Computed values

[r2SCAN] Mg15PtHf8O32 [P1]: ΔEf = -3.12 eV atom⁻¹
[r²SCANh] Cu₈InGa₇O₁₆ (copper indium gallium oxide) [C2/m, monoclinic]: total magnetic moment per atom = 0.00 μB/atom
[HSE06] BaZnOS [Cmcm, orthorhombic]: theoretical Eg^dir = 3.76 eV, theoretical Eg (with SOC) = 3.37 eV [measured: band gap = 3.9 eV (powder, diffuse reflectance)]
[r2SCAN] TaW₇ intermetallic [P4/mmm, tetragonal]: H₂O adsorption energy (r2SCAN) = -0.88 eV, NH₃ adsorption energy (r2SCAN) = -1.24 eV, r2SCAN adsorption energy difference (H₂O minus NH₃) = 0.358 eV